Calculated properties

With DD-r2SCANH, we obtain for K2Ti4O9 (C2/m) (at 12 GPa) a calculated lowest direct band-gap energy E_dir of 5.962 eV. In the lab, K2Ti4O9 (C2/m) at ambient pressure shows a band gap of 3.54 eV (optical absorption edge).

Calculations on MgCd2ZnSe4 (P1) with r²SCAN yield an atomic volume of 26.6 Å³/atom.